First-principles data

- TiSSe (P3m1), sheet, 3 layers: PBE+D3(BJ) average nearest-neighbor distance 2.453 Å, height difference Δz between the highest and lowest atoms 14.55 Å, mean layer spacing 5.776 Å
- α-titanium (#194): PBE density of electronic states g(E) within roughly 0.4 eV on either side of the Fermi level 1.257 states/eV per atom, orientationally averaged unscreened plasma frequency 3.827 eV, free-carrier plasma energy in the ab plane 3.787 eV, bare c-axis plasma frequency ωp,c 3.906 eV, ρ × λ (directional average) 11.69 10⁻¹⁶ Ω m², ρλ figure of merit for basal-plane transport 12.71 10⁻¹⁶ Ω m² [expt.: plasma energy 2.52 eV (Drude fit by eye to infrared optical constants)]
- AgBaAs (#194): MACE-MPA-0 (machine-learned potential) formation energy per atom -0.80 eV/atom
- Ni3Tc (#221): r2SCAN (remark: doubtful) enthalpy of mixing ΔH_mix with respect to pure Fm-3m technetium and Fm-3m nickel 92.73 meV atom⁻¹
- Cs2Pt3S4 (Fmmm): PBEsol lattice constant a 6.417 Å, b 10.91 Å, cell parameter along the c axis 13.58 Å, ρ 6.843 g/cm³, average nearest-neighbor distance 2.639 Å, mean Pt–neighbor distance (4 nearest neighbors) 2.345 Å [expt.: a = 6.39, b = 10.86, c = 13.6 Å (diffraction, on the paper's own axes)]
- GaInSeTe (#160), nanosheet, thickness 1 layer: HSE06 calculated band gap Eg 1.20 eV
- In2GaAlO6 (R3), Zn substituting for Al, 1 in 4: PBE calculated widest band gap in the vicinity of the Fermi level 1.751 eV, calculated energy of the lowest unoccupied state relative to the highest occupied state 0.000 eV
- Re3S4Cl (P-1), sheet, 2 layers: PBE+D3(BJ) calculated band gap Eg 1.37 eV
- zinc(II) iodide (ZnI2) (#137), nanosheet, 2 layers thick: HSE06@PBE calculated band gap Eg 3.57 eV [expt.: bulk ZnI2 (I41/acd): band gap 4.75 eV]
- Li2TaNbO6 (R3): r2SCAN ΔE_mix vs. R3c LiNbO3 and R3c LiTaO3 2.105 meV atom⁻¹
- mercury(II) selenide (HgSe) (#154): PBE lattice constant a 4.562 Å, cell parameter along the c axis 9.986 Å
- ordered SnS1.75Te0.25 (#160), bismuth-for-tin substitution (next to 6 S), 1 in every 8 substituted: PBEsol energy of substitution 1.14 eV
- zinc-blende gallium monophosphide(110) slab (#216), 13.5 Å thick film: SevenNet-0 (machine-learned potential) specific surface energy 0.69 J/m^2 [expt.: surface energy 1.5 J/m² (single crystal, (110) face, indentation bend fracture)]
- NbTa5N6 (#8), neutral tantalum vacancy (site 4 of 4), 24-atom supercell: LDA (remark: doubtful) density of electronic states g(E) within roughly 0.4 eV on either side of the Fermi level 0.237 states/eV per atom
- K3Mn2Cl7 (I4/mmm), neutral Cl vacancy (site 3 of 3), 24-atom cell: PBE mean radial displacement of the defect's first coordination shell (positive outward) 0.287 Å, max. displacement of host atoms 0.287 Å
- SiSSe, arsenic-for-selenium substitution in a sheet, 1 in every 12 substituted: PET-OMat-S (machine-learned potential) energy of substitution 1.52 eV